First-principles data

| compound | space group | observed | theory | volume per atom [Å3/atom] |
|---|---|---|---|---|
| Sc3AgAu | No. 63 | - | r2SCAN | 20.7 |
| LiCeCd6 | No. 123 | - | r2SCAN | 22.4 |
| C40 NbSi2 | No. 180 | volume 14.60 Å³/atom (diffraction) | r2SCAN | 14.6 |
| Cs2SrI4 | No. 12 | - | r2SCAN+rVV10 | 48.0 |
| PdPoI2 | No. 11 | - | r2SCAN+rVV10 | 31.9 |
| Sr2UO2N2 | No. 139 | - | r2SCAN | 16.6 |
| CuMn3O8 | No. 166 | - | r2SCAN+U | 10.9 |
| Ni5RuZn6 | No. 65 | - | r2SCAN | 11.9 |
| Sr5Ag2 | No. 15 | - | r2SCAN | 41.4 |
| MoRu6Ga5 | No. 71 | - | r2SCAN | 13.7 |
| Ba2VO3F | No. 59 | - | r2SCAN+U | 15.9 |
| Tl3Sc3PaSe8 | No. 166 | - | r2SCAN+rVV10 | 27.9 |
| CaCu8P4 | No. 87 | - | r2SCAN | 14.6 |
| ScTi4Ir5 | No. 123 | - | r2SCAN | 15.2 |
| Ca3Ga2Ge4 | No. 12 | - | r2SCAN | 22.2 |
| CsAgSnBr4 | No. 11 | - | r2SCAN+rVV10 | 33.8 |